formula; space group; case; method; remark; result; measured
MgHg2ZnS4; I-42m; -; PBEsol; -; electron effective mass 0.11 electron masses; -
CsNO3; Pmmn; +2% biaxial strain in the (100) plane, other dimensions held; PET-MAD-S 1.6 (machine-learned potential); -; "energy relative to the unstrained cell 2.287 meV/atom; mean in-plane stress, positive in tension 0.991 GPa"; -
Ti3Zn; I4/mmm; -; MS2; -; "density of states within about 0.2 eV of the Fermi level 1.006 states/eV per atom; mean Fermi velocity 2.023 10⁵ m/s"; -
TaWRu4Rh2; C2/m; -; PBEsol; -; phonon-limited resistivity at 300 K 13.0 μΩ cm; -
Mg4Mn4Sn3Ge; I4mm; -; PET-OMat-S (machine-learned potential); -; "elastic constant C44 18.12 GPa; highest zone-centre vibration of the computed cell 258.6 cm⁻¹; Poisson's ratio (Hill average) 0.262; longitudinal speed of sound in a polycrystal 3.878 km/s; transverse speed of sound in a polycrystal 2.201 km/s; elastic Debye temperature 272.8 K"; -
K2NaIrH6; Fm-3m; -0.8% biaxial strain in the (110) plane; HSE06; -; calculated band gap 3.92 eV; -
HgGa4As4S; R3m; -; r²SCAN; without LO-TO splitting; highest zone-center phonon 356 cm⁻¹; -
CsRb3AuICl2; Pm; -; PBEsol+D3(BJ); doubtful; hole mass (harmonic mean over directions) 1.617 m_e; -
TaNbMn2; P4/mmm; -; PET-OMat-S (machine-learned potential); -; formation energy -0.21 eV per atom; -
Mg2HgZnTe4; I-42m; -; PBEsol+U; -; calculated band gap 1.06 eV; -
RbKPdBr4; Pmmm; +3.38% shear strain between [001] and [100]; r²SCANh; -; calculated smallest direct gap 2.321 eV; -
Ge2Si; P-3m1; +1.5% biaxial strain in the (0001) plane, other dimensions held; PET-MAD-S 1.6 (machine-learned potential); -; "energy relative to the unstrained cell 5.331 meV/atom; mean in-plane stress, positive in tension 2.511 GPa"; -
lithium platinate (Li2PtO3); C2/m; +2.25% uniaxial strain along [100]; rVV10; -; calculated band gap 2.01 eV; unstrained Li2PtO3 (C2/m): band gap = 2.3 eV (UV-visible reflectance)
Mg3Ge2ZnO6; Pm; -; rVV10; -; "density 4.208 g/cm³; mean distance to the nearest neighbour 2.004 Å; lattice constant a 3.752 Å; lattice constant b 4.217 Å; lattice constant c 9.464 Å; β of the conventional cell 90.33 °"; -
Mg3HgO4; Imm2; -; optPBE-vdW; -; volume 13.0 Å³ per atom; -
PbMgSeTe; R3m; -; PET-MAD-S 1.6 (machine-learned potential); -; volume 27.8 Å³ per atom; -
PbZn3O4; P-4m2; -; BLYP; doubtful; static dielectric constant 14.9; -
LiNbIrIn; F-43m; -; LDA; -; calculated band gap 0.44 eV; -
W3Rh5; Amm2; -; PBEsol; -; "density of states within about 0.4 eV of the Fermi level 0.750 states/eV per atom; shear modulus (Hill average) 164.3 GPa; Young's modulus (Hill average) 420.4 GPa; highest zone-centre vibration of the computed cell 248.2 cm⁻¹; Poisson's ratio (Hill average) 0.280; longitudinal speed of sound in a polycrystal 5.864 km/s"; -
CdZn4O5; R3m; -; LDA; -; calculated smallest direct gap 0.151 eV; -
baddeleyite-type NbNO; P21/c; -; HSE06; -; formation energy -1.84 eV per atom; -
PtBiTe; Pmn2_1; +2.4% uniaxial strain along [001]; PBEsol; -; "density of states within about 0.2 eV of the Fermi level 0.537 states/eV per atom; energy relative to the unstrained cell 4.284 meV/atom; uniaxial stress, positive in tension 2.160 GPa"; -
Tl2HgSiSe4; I-42m; +3.6% shear strain between [110] and [001]; LDA; -; lowest optical phonon at the zone centre (negative if imaginary) 23.13 cm⁻¹; -
MgCdZn2O4; R3m; -; PBEsol; -; "lowest optical phonon at the zone centre (negative if imaginary) 40.70 cm⁻¹; mean lattice thermal conductivity at 300 K 13.09 W/(m K); lattice thermal conductivity across the c axis at 300 K 16.89 W/(m K); mean lattice thermal conductivity at 300 K with a single isotope of each element 13.93 W/(m K)"; -